Simulation summary

Crystal, Symmetry, Case, experiment, Functional, Remark, Result
YSc2InN4, I-4m2, -, -, MACE-MPA-0+D3(BJ) (machine-learned potential), -, V/N 12.4 Å3/atom
SnO, -, "free-standing 2D crystal, uniaxially strained by +4% along a shortest lattice vector", -, GGA-PBE, -, calculated E_g^dir 3.078 eV
Cd2SeTe, R-3m, "ε = +2.4% along [0001], all other strain components zero", -, PET-OMAD-S (machine-learned potential), -, "total energy per atom referenced to zero strain 3.464 meV atom⁻¹; uniaxial stress (+ tensile, − compressive) 1.800 GPa"
rhombohedral BiAlO3, R3c, -2% biaxial strain in the (0001) plane, -, HSE06@PBE, -, calculated band gap E_g 4.03 eV
FeIrP, Amm2, -, -, RPBE, -, net magnetization 0.70 μ_B/atom
potarite (PdHg), P4/mmm, +4.5% isotropic strain within the (001) plane, -, r²SCAN, -, DOS near E_F (about ±0.2 eV) 0.406 states/eV per atom; average Fermi velocity 8.092 10⁵ m/s; total energy per atom referenced to zero strain 12.02 meV atom⁻¹; mean in-plane stress σ_∥ (positive = tensile) 1.051 GPa
Ru4Ir3, P3m1, at 12 GPa, -, GGA-PBEsol, -, V/N 13.2 Å3/atom
In2Al2As3Bi, Pm, -, -, r²SCAN, doubtful, hole effective mass m_h* harmonically averaged over directions 0.076 m_e
NbMo, P4/mmm, on the lattice of NbRh, -, GGA-PBEsol, -, "bulk resistivity × MFP, basal plane 4.154 10⁻¹⁶ Ω m²; ρλ along the c-axis 4.799 10⁻¹⁶ Ω m²"
W3MoSi8, P2/m, +1.5% isotropic strain within the (010) plane, -, r²SCAN, -, calculated band gap E_g 0.00 eV
InSb, F-43m, keeping the GaSb lattice, "unstrained InSb (F-43m): Poisson's ratio 0.298 (isotropic average of measured elastic constants), longitudinal speed of sound 3.4 km/s, transverse speed of sound 1.91 km/s (293 K); unstrained InSb (zincblende, F-43m): Debye temperature 200 K (0 K)", GGA-PBE, -, ν_H 0.405; aggregate compressional wave velocity V_P 4.111 km/s; shear sound speed (polycrystalline) 1.640 km/s; Debye temperature (elastic) 178.1 K
willemite-II Si3N4, I-43d, -, Si3N4 (amorphous): band gap 5.0 eV (approximate value), GGA-PBE, -, calculated band gap E_g 4.05 eV